Computed values

At the DFT-PBEsol level, the CsCd4P3(11-20) surface in #166 (8.7 Å thin film) shows a CBM depth below vacuum of 3.63 eV.
According to DFT-PBE, the MgSiO3(100) surface in #12 (20.7 Å thin film) has a CBM depth below vacuum of 3.19 eV.
At the HSE06@PBE level, the (100) surface of rutile HfO2 in P42/mnm (7.3 Å film) shows a CBM depth below vacuum of 3.21 eV. As measured, HfO2 (phase not stated) has an electron affinity of 2.5 eV.
According to revPBE, the (111) surface of vacancy-ordered double perovskite Cs2SnCl6 in Fm-3m (18.6 Å film) has a CBM depth below vacuum of 3.97 eV.
According to HSE06@PBE, the (100) surface of rutile-type ZrO2 in P42/mnm (7.4 Å film) has a CBM depth below vacuum of 3.21 eV. Measurements on ZrO2 (phase not stated) find an electron affinity of 2.4 eV.
At the hybrid DFT (HSE06) level, an ultrathin sheet of MoS2 shows a CBM depth below vacuum of 4.02 eV.
At the HSE06+D3(BJ) level, the CdHg2Te3(010) surface in #44 (6.9 Å thin film) shows a CBM depth below vacuum of 3.81 eV.
At the revTPSS level, an ultrathin sheet of rhombohedral BiI3 (1 layer thick) shows a CBM depth below vacuum of 3.87 eV.
According to DFT (LDA), the In2GaP2As(100) surface in #44 (4.2 Å thin film) has a CBM depth below vacuum of 3.70 eV.
According to DFT-PBEsol, the (11-20) surface of Ga2NAs in P3m1 (5.4 Å film) has a CBM depth below vacuum of 4.54 eV.
At the HSE06@PBE level, the GaAlN2(11-20) surface in #156 (6.3 Å thin film) shows a CBM depth below vacuum of 3.34 eV.
At the PBE+D3(BJ) level, the InAlB2Sb4(010) surface in #8 (6.1 Å thin film) shows a CBM depth below vacuum of 3.88 eV.
According to r2SCAN+rVV10, an ultrathin sheet of InGa5Te6 in #8 (1 layer thick) has a CBM depth below vacuum of 3.74 eV.
According to DFT-PBE, the GaP(110) surface (11.7 Å thin film) has a CBM depth below vacuum of 4.14 eV. When it is measured, the electron affinity is 3.74 eV ((110) face, photoemission ionisation energy less the band gap).
At the rev-vdW-DF2 level, a sheet of Si3H in P-3m1 (1 layer) shows a CBM depth below vacuum of 3.94 eV.
At the DFT-PBE level, the Ga2PAs(11-20) surface in #156 (7.8 Å thin film) shows a CBM depth below vacuum of 3.79 eV.
At the HSE06@PBE level, the (11-20) surface of InGaN2 in P3m1 (6.7 Å film) shows a CBM depth below vacuum of 4.37 eV.
According to PBE+D4, the BaMg2P2(11-20) surface in #164 (8.8 Å thin film) has a CBM depth below vacuum of 2.71 eV.
At the PBE+D3(BJ) level, an ultrathin sheet of ScCl3 in #148 (2 layers thick) shows a CBM depth below vacuum of 4.32 eV.
According to HSEsol, the AlAs(110) surface (10.1 Å thin film) has a CBM depth below vacuum of 4.45 eV. Experiment gives AlAs (zincblende, F-43m) an electron affinity of 3.5 eV (298 K).
According to HSE06@PBE, the (11-20) surface of BeZn2S3 in P3m1 (5.5 Å film) has a CBM depth below vacuum of 3.43 eV.
According to HSE06@PBE, the (11-20) surface of ZnSiN2 in P3m1 (4.6 Å film) has a CBM depth below vacuum of 4.04 eV.
According to hybrid DFT (HSE06), a sheet of BiSb7S6Se6 (remark: doubtful) has a CBM depth below vacuum of 4.41 eV.
According to DFT (r2SCAN), the ZrTiO4(100) surface in #31 (3.9 Å thin film) has a CBM depth below vacuum of 3.19 eV.
According to DFT (LDA), an ultrathin sheet of In3GaSe3S in #8 (2 layers thick) (remark: doubtful) has a CBM depth below vacuum of 4.52 eV.
According to DFT-PBEsol, the (0001) surface of α-Al2O3 in R-3c (6.6 Å film) has a CBM depth below vacuum of 2.07 eV. In experiments on Al2O3 (amorphous), the electron affinity is 3 eV.
At the DFT-PBE level, the (11-20) surface of HfSiC2 in R3m (6.6 Å film) shows a CBM depth below vacuum of 2.99 eV.
At the DFT-PBEsol level, the TlVC2(11-20) surface in #160 (7.0 Å thin film) shows a CBM depth below vacuum of 3.64 eV.
At the PBE+D3(BJ) level, an ultrathin sheet of CdI2O6 in #19 (1 layer thick) shows a CBM depth below vacuum of 2.95 eV.
According to HSE06@PBE, a film, in (10-10) orientation, of GaN (approx. thickness 8 Å, In instead of the outermost Ga) has a CBM depth below vacuum of 4.27 eV.
At the DFT (r2SCAN) level, the chalcopyrite AgGaS2(110) surface (6.0 Å thin film) shows a CBM depth below vacuum of 3.81 eV.
According to RPBE, an ultrathin sheet of Al7GaTe2Se2S4 has a CBM depth below vacuum of 3.50 eV.